DFT results

With optB86b-vdW, we obtain for ZrSiTe (zirconium silicon telluride) (#129) an energy of formation of -0.84 eV/atom.
Calculations on AcZn2Ge2 (#139) with r2SCAN+rVV10 yield an energy of formation of -0.49 eV/atom.
Calculations on MnVO4 (#74) with DFT-r2SCAN yield an energy of formation of -2.34 eV/atom.
Calculations on CsGaTe3 (P21/c) with r2SCAN+rVV10 yield an energy of formation of -0.71 eV/atom.
Calculations on scheelite-type lutetium orthovanadate with r2SCAN+U yield an energy of formation of -3.16 eV/atom.
Measurements on BP (phase not stated) find a formation enthalpy of -0.598 eV/atom (298 K, crystalline, fluorine bomb calorimetry). Calculations on wurtzite boron phosphide with DFT-PBE yield an energy of formation of -0.42 eV/atom.
With r2SCAN+rVV10, we obtain for orthorhombic iodine an energy of formation of 0.00 eV/atom.
Experiment gives Na2TiO3 (cubic, Fm-3m) a formation enthalpy of -1552.7 kJ/mol (298 K). Calculations on Na2TiO3 (#15) with DFT-HSE06 yield an energy of formation of -2.54 eV/atom.
Calculations on ScCrB4 (Cmmm) with DFT-r2SCAN yield an energy of formation of -0.73 eV/atom.
Calculations on CuBS2 (#33) with DFT-r2SCAN yield an energy of formation of -0.45 eV/atom.
Calculations on LiMg2Cd2P3 (#11) with DFT-PBEsol yield an energy of formation of -0.40 eV/atom.
Calculations on OsBi4Br2 (I4/m) with DFT-PBE yield an energy of formation of -0.22 eV/atom.
With r2SCAN+rVV10, we obtain for MgTiVO4 (P4122) an energy of formation of -3.03 eV/atom.
With DFT-r2SCAN, we obtain for RbPtBi (#198) an energy of formation of -0.38 eV/atom.
With DFT-r2SCAN, we obtain for Cu3TaS4 (copper tantalum sulfide) (#121) an energy of formation of -0.66 eV/atom.
Calculations on LaAu3O3 (#167) with DFT-r2SCAN yield an energy of formation of -1.33 eV/atom.
Calculations on Zn2NBr (#122) with r2SCAN+rVV10 yield an energy of formation of -0.51 eV/atom.
Calculations on Y3FeCd3Sb2 (#189) with DFT-PBE yield an energy of formation of -0.51 eV/atom.
With DFT-r2SCAN, we obtain for LaMnTeO6 (#15) an energy of formation of -2.22 eV/atom.
With DFT-r2SCAN, we obtain for NiIrZnGa (#216) an energy of formation of -0.36 eV/atom.
With DFT-r2SCAN, we obtain for BeInAlTe4 (#82) an energy of formation of -0.49 eV/atom.
With DFT-r2SCAN, we obtain for ScVRe (Imma) an energy of formation of -0.22 eV/atom.
Calculations on Sc2WB6 (#194) with DFT-PBE yield an energy of formation of -0.81 eV/atom.
Experimentally, IrGe (Pnma) has a formation enthalpy of -66.21 kJ/mol (direct synthesis calorimetry). With DFT-PBE, we obtain for IrGe (Pnma) an energy of formation of -0.30 eV/atom.
Calculations on CaYb4O5 (#87) (no spin) with DFT-r2SCAN yield an energy of formation of -3.18 eV/atom.
With DFT-r2SCAN, we obtain for Fe3Ir4Ga (#164) an energy of formation of -0.26 eV/atom.
Experimentally, CoSb2 (P21/c) has a formation enthalpy of -54 kJ/mol, or -0.187 eV/atom (298 K). Calculations on monoclinic cobalt diantimonide (#14) with DFT-r2SCAN yield an energy of formation of -0.09 eV/atom.
Calculations on ZrNbIr2Sn2 (R3m) with DFT-r2SCAN yield an energy of formation of -0.73 eV/atom.
With r2SCAN+rVV10, we obtain for RbRuBrF5 (#11) an energy of formation of -2.12 eV/atom.
With DFT-r2SCAN, we obtain for Pd2CuAl (P4/mmm) an energy of formation of -0.62 eV/atom.
Calculations on Li2Mg4NiMnO8 (#12) with r2SCAN+rVV10 yield an energy of formation of -2.43 eV/atom.
With DFT-r2SCAN, we obtain for Li2Be(CO3)2 (P1) an energy of formation of -1.98 eV/atom.